Simulation summary

DFT (PBEsol) predicts that the (11-20) facet of wurtzite gallium antimonide (#186) (film thickness 4.3 Å) has a calculated minimum vertical band gap of 1.249 eV. In the lab, GaSb (P63mc) shows a band gap of 0.84 eV (nanostructure, monochromated valence EELS onset).